Crystal & Symmetry & Case & lab value & Method & Remark & Result \\
\hline
high quartz (SiO$_{2}$) & - & (10$\bar{1}$0) biaxial strain, ε$_{∥}$ = +2.4%, ε$_{⊥}$ = 0 & - & r2SCAN & doubtful & hole effective mass m$_{h}$* harmonically averaged over directions 2.749 m₀; elastic strain energy 15.16 meV atom⁻¹ \\
monoclinic ordered Sn$_{0.5}$Ge$_{0.5}$C & Cm, #8 & - & - & PBEsol & doubtful & electron effective mass m* 0.19 m₀ \\
monoclinic ordered AlAs$_{0.5}$Sb$_{0.5}$ & Cm, #8 & Cm site ordering, fraction of unlike pairs = 44% & - & PBEsol & - & E$_{form}$ -0.2 eV per atom \\
InGa3As4 & Amm2 & +4.5% biaxial strain in the (001) plane, other dimensions held & - & PBEsol & without LO-TO splitting & ω$_{max}$(Γ) 224 1/cm \\
TaRuCN & R3m & - & - & PBEsol & - & E$_{form}$ -0.4 eV per atom \\
trigonal Al$_{3}$Ag$_{2}$Co & P3m1, #156 & - & - & PBE & - & lattice parameter a 2.886 Å; cell length c 12.83 Å; density 6.379 g/cm3; mean nearest-neighbour distance 2.617 Å; distance from aluminum to the closest atom in its first coordination shell 2.429 Å; maximum first-shell bond length around aluminum 2.886 Å \\
tetragonal AlGaPtPd & P4mm, #99 & in the PdNiGaAl lattice & - & LAK & - & density of states within about 0.2 eV of the Fermi energy 0.303 states/eV per atom; average band velocity magnitude at E$_{F}$ 9.758 10⁵ m/s \\
orthorhombic Hf$_{2}$PbBaO$_{6}$ & Pmm2, #25 & +1.6% uniaxial strain parallel to [001] & - & PBEsol & doubtful & hole effective mass m$_{h}$* harmonically averaged over directions 1.523 m₀ \\
rhombohedral NbTiS$_{4}$ & R$\bar{3}$m, #166 & - & - & PBEsol & - & E$_{form}$ -0.9 eV per atom \\
cubic BaAgF$_{3}$ & Pm$\bar{3}$m, #221 & - & - & PBEsol & - & mean atomic volume 18 Å³/atom \\
Cu2AlGaO4 & P-31m & - & - & PBE+D3 & doubtful & hole effective mass m$_{h}$* harmonically averaged over directions 4.088 m₀ \\
rhombohedral Bi$_{2}$Te$_{2}$S & R$\bar{3}$m, #166 & - & - & MACE-MPA-0+D3(BJ) (machine-learned potential) & - & lowest Γ-point phonon frequency excluding acoustic modes (imaginary reported as negative) 44.93 1/cm \\
ZrTi5N6 & C2/m & +2.4% uniaxial strain along [010] & - & PBEsol & - & calculated VBM–CBM gap 0.0 eV \\
tetragonal Al$_{2}$YLaO$_{6}$ & I$\bar{4}$2m, #121 & - & - & r2SCAN & - & mean atomic volume 10 Å³/atom \\
orthorhombic K$_{2}$TeOF$_{4}$ & Cmcm, #63 & external pressure of 20 GPa & K2TeOF4 (Cmcm): a = 6.3, b = 13.989, c = 6.517 Å (diffraction, on the paper's own axes) & r2SCAN & - & lattice parameter a 5.932 Å; length of lattice vector b 11.32 Å; cell length c 5.966 Å; density 4.935 g/cm3; mean nearest-neighbour distance 2.076 Å; distance from fluorine to the closest atom in its first coordination shell 2.020 Å \\
Mg2AuIn & Pmm2 & - & - & PBE & - & E$_{form}$ -0.2 eV per atom \\
Ga2SeS & - & sheet & - & r2SCAN & doubtful & VBM depth below vacuum 6.4 eV \\
In2NP & P-4m2 & - & - & PBEsol & - & VRH shear modulus G 35.63 GPa; Hill-averaged Young's modulus 94.59 GPa; elastic stiffness c11 152.9 GPa; elastic stiffness c12 49.06 GPa; elastic stiffness c13 74.98 GPa; elastic stiffness c33 118.0 GPa \\
cuprite Cu$_{2}$O & - & -1.2% (001) biaxial strain & unstrained Cu2O (Pn-3m): volume 12.97 Å³/atom (diffraction) & PBEsol & - & mean atomic volume 13 Å³/atom \\
orthorhombic Ti$_{2}$VHfO$_{8}$ & Cmmm, #65 & +0.8% uniaxial strain parallel to [100] & - & PBEsol & doubtful & density of states within about 0.4 eV of the Fermi energy 0.276 states/eV per atom; spin polarization ratio near the Fermi energy 89.93 % \\
InYO3 & P3m1 & - & - & PBEsol & - & lowest Γ-point phonon frequency excluding acoustic modes (imaginary reported as negative) 109.7 1/cm; relative permittivity ε$_{r}$ (electronic contribution, averaged over directions) 5.050; long-wavelength index of refraction (isotropic average) 2.247 \\
rhombohedral NiCo$_{2}$Ti & R$\bar{3}$m, #166 & - & - & PBE & - & mean atomic volume 12 Å³/atom \\
Cu2CdSnSe4 & P-3m1 & at 5 GPa & - & r2SCAN & doubtful & electronic density of states at the Fermi level N(E$_{F}$) 0.526 states/eV per atom \\
wurtzite CuCl & P6$_{3}$mc, #186 & - & volume 21.25 Å³/atom (diffraction) & revPBE & - & mean atomic volume 21 Å³/atom \\
tetragonal ZrPbO$_{3}$ & P4mm, #99 & - & - & PBE0 & - & calculated VBM–CBM gap 3.9 eV \\
orthorhombic Li$_{2}$NaF$_{3}$ & Immm, #71 & - & - & PBE & - & E$_{form}$ -2.8 eV per atom \\
orthorhombic PtZrSi & Pnma, #62 & strained +5.4% in shear between [001] and [010] & - & PBE & - & mean nearest-neighbour distance 2.547 Å; distance from zirconium to the closest atom in its first coordination shell 2.745 Å; maximum first-shell bond length around zirconium 3.502 Å \\
cubic ReO$_{3}$ & - & - & - & PET-MAD-S 1.6 (machine-learned potential) & - & lowest Γ-point phonon frequency excluding acoustic modes (imaginary reported as negative) 346.9 1/cm \\
CuZn2GaS4 & I-42m & - & - & HSE06+D3(BJ) & - & calculated VBM–CBM gap 2.7 eV \\
trigonal InBNSb & P3m1, #156 & - & - & r2SCAN & - & density of states within about 0.2 eV of the Fermi energy 0.116 states/eV per atom \\
Cd2Ta2O7 & Fd-3m & +2.25% shear strain between [001] and [110] & - & PET-OMat-S+D3(BJ) (machine-learned potential) & - & elastic strain energy 1.917 meV atom⁻¹; shear component of the stress tensor 2.106 GPa \\
trigonal InScYN$_{3}$ & P$\bar{3}$m1, #164 & +3% (0001) biaxial strain & - & PBE & - & lattice parameter a 3.444 Å; cell length c 16.00 Å; density 5.876 g/cm3; mean nearest-neighbour distance 2.377 Å; distance from nitrogen to the closest atom in its first coordination shell 2.320 Å; maximum first-shell bond length around nitrogen 2.444 Å \\